Formula & Space group & System & Functional & Remark & Result & measured \\
\hline
2H-tungsten disulfide & P6$_3$/mmc & - & GAM & - & theoretical E$_{gap}$ 1.08 eV & band gap = 1.4 eV (indirect, bulk) \\
CaMg & Cmmm & - & PET-OMAD-S (machine-learned potential) & - & Debye temperature Θ$_D$ from the average sound velocity 297.1 K & - \\
AsB$_4$InPSb$_3$ & P1 & - & PET-OMAD-S (machine-learned potential) & - & isotropic shear modulus μ (Hill approximation) 65.48 GPa; Young's modulus E in the Hill approximation 160.5 GPa; highest zone-center phonon frequency of the computed cell 645.9 cm^-1; excess enthalpy over a mechanical mixture of I$\bar{4}$ InB$_4$PSb$_4$ and I$\bar{4}$ InB$_4$PAs$_4$ 14.13 meV/atom; ν$_H$ 0.226; theoretical Vickers hardness (H$_v$, empirical model) 9.887 GPa & - \\
FeTaF6 & Fm-3m & +1% uniaxial strain along [001] & GGA-PBEsol & - & lowest ω$_{opt}$(Γ) (< 0 if imaginary) 38.85 cm^-1 & - \\
GaO$_4$Sr$_2$ & I4/mmm & - & LAK & doubtful: the average over energy may be far from the value at the Fermi level itself, and can even change the other way & DOS near E$_F$ (about ±0.2 eV) 1.314 states/eV per atom & - \\
Cd$_3$LiPt$_4$ & I4/mmm & - & r2SCAN+SOC & - & DOS near E$_F$ (about ±0.2 eV) 0.296 states/eV per atom & - \\
Sc4CO & P2/m & - & GGA-PBEsol & - & isotropic shear modulus μ (Hill approximation) 31.65 GPa; Young's modulus E in the Hill approximation 85.36 GPa; ν$_H$ 0.348; longitudinal sound speed in the polycrystalline material 6.181 km/s; polycrystalline shear wave velocity 2.982 km/s; Debye temperature Θ$_D$ from the average sound velocity 394.7 K & - \\
Ni$_4$OSe$_3$ & I$\bar{4}$2m & - & HSE & doubtful: the cell and its end members may not have kept one structure & excess enthalpy over a mechanical mixture of P42/mmc NiO and P42/mmc NiSe 179.4 meV/atom & - \\
Zn2SnS2Se & P3m1 & - & GGA-PBEsol & - & hole effective mass (harmonic mean over directions) 0.329 m0 & - \\
AuFeO$_6$Sr$_2$ & R$\bar{3}$ & - & HSE & not the ground state & net magnetization 0.50 μ_B/atom & - \\
BaZrO3 & P63/mmc & - & HSE & - & theoretical lowest direct band-gap energy E$_{dir}$ 4.691 eV & BaZrO3 (cubic perovskite, Pm-3m): smallest direct gap = 4.86 eV (UV-visible transmittance) \\
C$_2$GeTa$_4$Zn & P$\bar{6}$m2 & - & GGA-PBEsol & - & compression modulus 205 GPa & - \\
BGaP$_2$ & R3m & under biaxial strain of +1.5% in the (10$\bar{1}$0) plane, other dimensions fixed & HSE & - & theoretical E$_{gap}$ 1.12 eV & - \\
PtNi5 & P-6m2 & - & WC & - & DOS near E$_F$ (about ±0.2 eV) 2.003 states/eV per atom; electron spin polarization in an energy window around E$_F$ -81.55 %; max. atomic spin moment m$_s$ 0.734 μB & - \\
Al4NP2As & Pmm2 & -1% uniaxial strain along [001] & HLE17 & - & theoretical lowest direct band-gap energy E$_{dir}$ 1.562 eV & - \\
CaPdNiP$_{2}$ & I$\bar{4}$m2 & +2.4% uniaxial strain along [001] & mTASK & - & DOS near E$_F$ (about ±0.2 eV) 0.417 states/eV per atom & - \\